First-principles data

## ZrTi7N8 (C2/m)
PET-OMat-S (machine-learned potential) results
remark: without LO-TO splitting
highest-frequency Γ mode without LO–TO splitting: 616 cm⁻¹

## Ba2 Nb1 O6 Sn1 (I4/m)
DFT (r2SCAN) results
formation energy: -2.76 eV/atom

## WS2, sheet
DFT-PBE results
mean in-plane stiffness (2D Young's modulus): 139.0 N/m

## InGa2N3 (P3m1), +1% biaxial strain in the (0001) plane
HSE06@PBE results
calculated Eg^dir: 1.398 eV

## Ag1 Au3 Pd4 (C2/m)
EAM (force field) results
K0: 168 GPa

## C1 Si4 Sn1 (P3m1), (0001)-plane biaxial strain: -0.8%
DFT (LDA) results
electronic DOS in a window of about ±0.2 eV centered on the Fermi energy: 0.215 states/eV per atom

## B12PbSn (P4/mmm), at 12 GPa
PW91 results
remark: doubtful
direction-averaged hole mass mh (harmonic mean): 0.400 m₀

## magnesium oxide, (001) plane strained biaxially by +2.4%, remaining dimensions unchanged
GLLB-SC results
direction-averaged hole mass mh (harmonic mean): 1.098 m₀

## Ga2TeSe (P63mc), +3% biaxial strain in the (0001) plane
PBE+D3(BJ) results
wavenumber of the lowest-lying optical phonon at the Brillouin zone centre (negative if imaginary): 21.39 cm⁻¹

## Cu1 Ga4 Gd1 (Cmcm)
PBE+U results
formation energy: -0.38 eV/atom

## FeSi-type cobalt monosilicide
PBE0 results
calculated bandgap energy: 0.47 eV

## Mn3Co3Pt2 (P4mm), +2.4% uniaxial strain along [110]
DFT-PBE results
remark: not the ground state
average volume per atom: 13.5 Å3/atom

## tantala (Pmmn), (010)-plane biaxial strain: -1.5%
DFT-PBEsol results
direction-averaged hole mass mh (harmonic mean): 2.062 m₀

## YScAlN3 (Imm2)
SevenNet-0 (machine-learned potential) results
average volume per atom: 11.8 Å3/atom

## ordered MoS0.5Se1.5 (P-3m1), (0001)-plane biaxial strain: -1.5%
PBE+D3(BJ) results
direction-averaged hole mass mh (harmonic mean): 1.132 m₀
energy difference ΔE with respect to the unstrained lattice: 6.810 meV atom⁻¹
mean in-plane stress σ∥ (positive = tensile): -3.735 GPa

## Sc2GeSiO7 (Cm), +0.8% biaxial strain in the (010) plane
PET-OMAD-S (machine-learned potential) results
average volume per atom: 12.0 Å3/atom

## SrCaCo2O5 (Pmmm), -2.4% biaxial strain in the (001) plane
DFT-PBEsol results
lattice parameter a: 3.496 Å
unit cell dimension b: 5.238 Å
c-axis length: 5.485 Å
theoretical density: 5.383 g/cm^3
avg. NN distance rNN: 1.961 Å
smallest first-neighbour distance of oxygen: 1.748 Å

## Cd1 Hf1 Rb2 Se4 (P-6m2), (0001)-plane biaxial strain: +0.75%
optB88-vdW results
remark: doubtful
electronic DOS in a window of about ±0.2 eV centered on the Fermi energy: 0.579 states/eV per atom

## MoOF2 (P4/mmm), at 3 GPa
DFT-PBE results
calculated bandgap energy: 0.00 eV

## Al1 Hf4 N3 (P6_3/mmc)
DFT (LDA) results
formation energy: -1.94 eV/atom

## ordered GaSe0.5S0.5 (R3m), under 6 GPa
HSE06@PBE results
calculated Eg^dir: 2.077 eV

## Sr2HfZrO6 (P4/mmm), at 5 GPa
revPBE results
electron band mass: 0.49 m₀

## N3 Ti1 V1 Zr1 (P3m1), uniaxial [1-100] strain of -1.6%
DFT (LDA) results
electronic DOS in a window of about ±0.2 eV centered on the Fermi energy: 0.504 states/eV per atom

## Au3 Rb1 Se2 (P-3m1), uniaxial [0001] strain of +0.75%
DFT-PBE results
calculated bandgap energy: 1.73 eV

## zinc-blende cadmium oxide, (001)-plane biaxial strain: -1.5%
LAK results
remark: doubtful: the differences between the cells may be largely numerical noise or rounding; without LO-TO splitting
highest-frequency Γ mode without LO–TO splitting: 349 cm⁻¹
experiment: unstrained CdO (rocksalt, Fm-3m): highest zone-centre phonon = 262 cm⁻¹ (infrared measurements)

## Hf5CuSn3 (P63/mcm), +1% biaxial strain in the (0001) plane
SevenNet-0 (machine-learned potential) results
average volume per atom: 20.9 Å3/atom

## SrMgSe2 (R-3m), -2.25% biaxial strain in the (0001) plane, other dimensions held
DFT-PBEsol results
wavenumber of the lowest-lying optical phonon at the Brillouin zone centre (negative if imaginary): 124.8 cm⁻¹
average high-frequency dielectric constant: 6.224

## ordered Hf0.5Zr0.5O2 (Cmmm), uniaxial [001] strain of +1.6%
DFT-PBEsol results
calculated Eg^dir: 3.633 eV

## zirconium diselenide, isolated sheet
DFT-PBE results
calculated bandgap energy: 0.38 eV

## C2 Si1 Ti2 W1 (P6_3mc)
DFT-PBE results
formation energy: -0.64 eV/atom

## bct tin (I4/mmm)
SevenNet-0 (machine-learned potential) results
remark: doubtful: it relaxed to a cell whose proportions differ from the given one's by over 8%
K0: 48 GPa
experiment: bulk modulus = 56.65 GPa (body-centered tetragonal, high-pressure phase, extrapolated to zero pressure, diamond anvil XRD)

## rhombohedral lanthanum gallate (R-3c)
DFT-PBE results
remark: doubtful
direction-averaged hole mass mh (harmonic mean): 1.374 m₀